DFT results

As2GeO5 (space group Cmc2_1) by r²SCAN => electron effective mass m* 0.72 m0
AlB2P3 (space group P3m1), P = 7.5 GPa by r²SCAN => electronic density of states near the Fermi level (within about 0.4 eV) 0.072 states/eV per atom
CoSiSO2 (space group Pmc2_1), P = 4 GPa by r2SCAN+rVV10 => volume per atom 11.1 Å^3/atom
Sc2MnCo2Sn (space group P-3m1) by v2-sregTM => magnetization M 0.76 Bohr magnetons per atom
Rb2VCl3F (space group Immm), +1.6% uniaxial strain parallel to [001] by PBEsol (remark: not the ground state; without LO-TO splitting) => top zone-centre optical mode 346 cm^-1
Zn4InGaO7 (space group P6_3/mmc), ε_biax = -1.2% in the (0001) plane by BEEF-vdW => calculated band gap E_g 1.06 eV [measured: Zn4InGaO7 (amorphous): optical gap 2.85 eV (298 K, nominal target composition, film Zn content differs, Tauc plot)]
ordered Mg0.5Zn0.5S (space group I-42d), +3% uniaxial strain parallel to [110] by PET-OMat-S (machine-learned potential) (remark: without LO-TO splitting) => top zone-centre optical mode 329 cm^-1
gamma′-trinickel aluminide (space group Pm-3m), ε_biax = +3.6% in the (110) plane by EAM (force field) => softest optical mode frequency at q = 0 (negative if unstable) 192.7 cm^-1
Ga3NAs2 (space group P3m1) by LDA => softest optical mode frequency at q = 0 (negative if unstable) 52.81 cm^-1
MgPt6Al (space group P4/mmm) by HSE06 => electronic density of states near the Fermi level (within about 0.2 eV) 0.566 states/eV per atom
ordered Hg0.25Cd0.75O (space group Pmmm), +3% uniaxial strain parallel to [010] by optB88-vdW => E_strain 3.348 meV per atom, axial stress under uniaxial loading (tensile positive) 2.696 GPa
Ca2HgO3 (space group R-3m) by PET-OMat-S+D3(BJ) (machine-learned potential) => softest optical mode frequency at q = 0 (negative if unstable) 104.3 cm^-1
NaRhS2 (space group P-3m1) by PBEsol => orientationally averaged effective hole mass (harmonic average) 1.280 m0, G_VRH 37.39 GPa, E_VRH 95.96 GPa, elastic stiffness constant C11 153.9 GPa, elastic stiffness constant C12 57.49 GPa
ordered GaP0.4As0.6 (space group R3m), lattice fixed to that of In5P2As3 by HSE06 => calculated band gap E_g 0.00 eV [measured: unstrained GaP0.4As0.6 (alloy, F-43m): band gap 1.91 eV (300 K)]
K2PtP2 (space group Cmcm) by HSE06 => volume per atom 27.0 Å^3/atom
Rb2CdF4 (space group I4/mmm), (001)-plane biaxial strain: +1.6%, cell clamped out of plane by HSE06 => calculated E_g (direct) 6.898 eV